TiRh₄ (space group I4/m) by r2SCAN → volumetric mass density 10.92 g/cm3, average nearest-neighbour interatomic distance 2.660 Å, length of lattice vector a 6.005 Å, c-axis length 3.877 Å, average distance from the Rh site to its 12 nearest neighbors 2.704 Å
Sc2In2BN5 (space group R3m) by HSE06 → volumetric mass density 6.281 g/cm3, average nearest-neighbour interatomic distance 2.165 Å, length of lattice vector a 3.126 Å, c-axis length 37.53 Å, average distance from the B site to its 6 nearest neighbors 2.032 Å
ErAuCu₄ (space group F-43m), under biaxial strain of -2.4% in the (001) plane by PBEsol → volumetric mass density 12.23 g/cm3, average nearest-neighbour interatomic distance 2.542 Å, shortest Cu–neighbor distance in the first coordination shell 2.389 Å, longest Cu bond length in the first coordination shell 2.484 Å, (001) out-of-plane strain 2.645 %
Ni₅SnSb (space group P4/mmm) by r2SCAN → volumetric mass density 9.121 g/cm3, average nearest-neighbour interatomic distance 2.545 Å, length of lattice vector a 3.718 Å, c-axis length 7.030 Å, average distance from the Ni site to its first coordination shell 2.596 Å
InAl₄P₃Bi₂ (space group R3m) by r2SCAN → volumetric mass density 4.718 g/cm3, average nearest-neighbour interatomic distance 2.457 Å, length of lattice vector a 4.174 Å, c-axis length 51.34 Å, average distance from the Bi site to its 4 nearest neighbors 2.686 Å
Hf₃TaO (space group Pm-3m) by r2SCAN → volumetric mass density 13.94 g/cm3, average nearest-neighbour interatomic distance 2.402 Å, length of lattice vector a 4.436 Å, average distance from the O site to its 6 nearest neighbors 2.218 Å
Mg₂CdSe₃ (space group Cmc2₁) by r2SCAN → volumetric mass density 4.062 g/cm3, average nearest-neighbour interatomic distance 2.586 Å, length of lattice vector a 12.77 Å, b 7.372 Å, c-axis length 6.913 Å, average distance between Cd and its 4 nearest neighbours 2.660 Å
MgZnSi (space group F-43m) by r2SCAN → volumetric mass density 3.513 g/cm3, average nearest-neighbour interatomic distance 2.625 Å, average distance between Mg and its 4 nearest neighbours 2.625 Å, average distance between Zn and its 4 nearest neighbours 2.625 Å
Y2AgAu3In2 (space group P-4m2) by r2SCAN → volumetric mass density 10.95 g/cm3, average nearest-neighbour interatomic distance 2.989 Å, length of lattice vector a 4.923 Å, c-axis length 6.924 Å, average distance between Ag and its 8 nearest neighbours 3.015 Å, average distance between Au and its 8 nearest neighbours 3.007 Å
IrCuGa₄ (space group P4/mmm) by r2SCAN → volumetric mass density 8.986 g/cm3, average nearest-neighbour interatomic distance 2.512 Å, length of lattice vector a 4.137 Å, c-axis length 5.772 Å, average distance from the Ga site to its 4 nearest neighbors 2.522 Å
Hf₃TiGe₂ (space group Fmm2) by r2SCAN → volumetric mass density 10.90 g/cm3, average nearest-neighbour interatomic distance 2.728 Å, length of lattice vector a 5.232 Å, b 9.159 Å, c-axis length 9.265 Å, average distance between Hf and its 15 nearest neighbours 3.165 Å
YInCO (space group R-3m) by PBEsol → volumetric mass density 6.269 g/cm3, average nearest-neighbour interatomic distance 2.243 Å, length of lattice vector a 3.585 Å, c-axis length 33.08 Å, average distance from the In site to its first coordination shell 2.150 Å
CaZn₂H₃O₃F₃ (space group Cm) by r2SCAN → volumetric mass density 3.509 g/cm3, average nearest-neighbour interatomic distance 1.444 Å, length of lattice vector a 5.632 Å, b 9.752 Å, c-axis length 5.182 Å, ∠(a, c) of the conventional cell 112.0 °
CdCuAg4 (space group C2/m) by r2SCAN → volumetric mass density 10.01 g/cm3, average nearest-neighbour interatomic distance 2.840 Å, length of lattice vector a 4.982 Å, b 8.649 Å, c-axis length 4.956 Å, ∠(a, c) of the conventional cell 109.3 °
SnN₃Cl (space group P2₁/m) by PBEsol → volumetric mass density 4.001 g/cm3, average nearest-neighbour interatomic distance 1.760 Å, length of lattice vector a 5.410 Å, b 4.053 Å, c-axis length 7.510 Å, ∠(a, c) of the conventional cell 98.59 °
Ge₂SSe₂Te (space group P3m1) by r²SCAN+rVV10 → volumetric mass density 5.509 g/cm3, average nearest-neighbour interatomic distance 2.566 Å, length of lattice vector a 3.573 Å, c-axis length 12.62 Å, average distance from the Ge site to its 6 nearest neighbors 2.600 Å
Nb₂Si (space group I4/mcm) by r2SCAN → volumetric mass density 7.263 g/cm3, average nearest-neighbour interatomic distance 2.614 Å, length of lattice vector a 6.185 Å, c-axis length 5.114 Å, average distance from the Nb site to its 15 nearest neighbors 3.034 Å
SrCo₂As₂ (space group I4/mmm) by r2SCAN → volumetric mass density 6.525 g/cm3, average nearest-neighbour interatomic distance 2.502 Å, length of lattice vector a 3.986 Å, c-axis length 11.38 Å, average distance from the As site to its 4 nearest neighbors 2.307 Å; vs measured: a = 3.947, c = 11.773 Å (ThCr2Si2-type body-centred tetragonal, diffraction)
CdSnSeO₆ (space group P312) by HSE06 → volumetric mass density 6.179 g/cm3, average nearest-neighbour interatomic distance 1.886 Å, length of lattice vector a 5.103 Å, c-axis length 4.838 Å, average distance from the Sn site to its 6 nearest neighbors 2.044 Å
Y₄ZrAl₅ (space group P4/mmm) by r2SCAN → volumetric mass density 4.280 g/cm3, average nearest-neighbour interatomic distance 3.036 Å, length of lattice vector a 3.605 Å, c-axis length 17.37 Å, average distance from the Zr site to its 8 nearest neighbors 2.912 Å
RbSnGaF₆ (space group P1) by PBEsol → volumetric mass density 4.318 g/cm3, b 5.632 Å, c-axis length 5.661 Å
ZnGa₂SnO₆ (space group P-3m1) by r²SCAN+D3(BJ) → volumetric mass density 6.019 g/cm3, average nearest-neighbour interatomic distance 1.926 Å, length of lattice vector a 3.141 Å, c-axis length 13.55 Å, average distance from the Sn site to its 6 nearest neighbors 2.071 Å
Ba₈Zn₃Cd (space group C2/m) by r2SCAN → volumetric mass density 4.377 g/cm3, average nearest-neighbour interatomic distance 3.502 Å, length of lattice vector a 11.81 Å, b 11.81 Å, c-axis length 8.205 Å, ∠(a, c) of the conventional cell 111.1 °
HfNbVN₃ (space group Cm) by r2SCAN → volumetric mass density 9.603 g/cm3, average nearest-neighbour interatomic distance 2.144 Å, length of lattice vector a 7.559 Å, b 2.949 Å, c-axis length 5.803 Å, ∠(a, c) of the conventional cell 103.1 °